Calculated properties

MoTeO6 in R-3, (20-25)-oriented surface by r²SCAN => specific surface energy 0.80 J/m²
MnFeCo2Ni2GaGe in P-4m2 by r²SCAN => magnetization M 1.41 μ_B/atom
Zn2BPN4 in I-4 by DD-r2SCANH with spin-orbit coupling => calculated band gap Eg 5.10 eV
NaSnP in R3m by r2SCAN+rVV10 => calculated band gap Eg 0.95 eV [experimental value: NaSnP (P63mc): band gap = 0.95 eV (powder, diffuse reflectance)]
Hf3Co4Si4 in Immm by r²SCAN => bulk modulus K 188 GPa
Ag12Ir11AsS24 in P-3m1 by r2SCANh => volume 19.7 Å^3/atom
K4Si5O12 in I-4 by HSE => calculated band gap Eg 5.84 eV
PbZn4SnO4 in P1 by r2SCAN+rVV10 => calculated band gap Eg 0.00 eV
FeHfO3 in Pnma by r2SCAN+U => volume 11.5 Å^3/atom
GaSb5 in P3m1 by r2SCAN+rVV10 => magnetization M 0.00 μ_B/atom
LuHfC2 in R-3m by r²SCAN => calculated band gap Eg 0.00 eV
TaNiPt in I4mm by r²SCAN => volume 14.6 Å^3/atom
La2CoHfO6 in P21/c by r2SCAN+U => bulk modulus K 158 GPa
ordered Hf0.5Zr0.5Se2 in Pmc21 by r2SCAN+rVV10 => bulk modulus K 34 GPa
gamma-ZrNiH3, (011)-oriented surface, no spin by r²SCAN => specific surface energy 1.47 J/m²
Rb3Mg3CH3Br8 in Ama2 by derived from HSE06, and from the study of self-trapping (r2SCAN+rVV10, with the carrier's self-interaction removed), with any spin-orbit correction => calculated band gap (including any spin-orbit correction) minus the self-trapped hole level depth 1.64 eV
Sn6Sb4OTe in Cm, (131)-oriented surface by r²SCAN (remark: on the O side of (131), with the saddle 0.27 eV below the gas) => dissociative adsorption barrier of gas-phase H2O (r2SCAN) 0.00 eV
Co3Rh4Ge in I4/mmm, no spin by r²SCAN => D_calc 11.08 g/cm3, atomization energy per atom 4.88 eV atom⁻¹, density of states at the Fermi level 1.373 per eV per atom
La4HfN5 in R-3m by r²SCAN => magnetization M 0.00 μ_B/atom
FeCo8 in I4/mmm by r²SCAN => bulk modulus K 205 GPa
MgNbOsIr in F-43m, (110)-oriented surface by r²SCAN => E_vac − EF 4.43 eV
TiCuGe in I4/mmm by r²SCAN => volume 14.4 Å^3/atom
Li2Zr6Ta3C6O6 in C2/m, (001)-oriented surface by r²SCAN => specific surface energy 0.45 J/m²
Ca8PtGe15O40 in P2, gap: own, wavelength: 589, thickness: 500 by r2SCAN with independent particles and r2SCANh's gap, at 589 nm => refractive index at 589 nm (for photon energies below the direct gap) 1.92, double refraction at 589 nm (if that is longer than the direct-gap wavelength) 0.086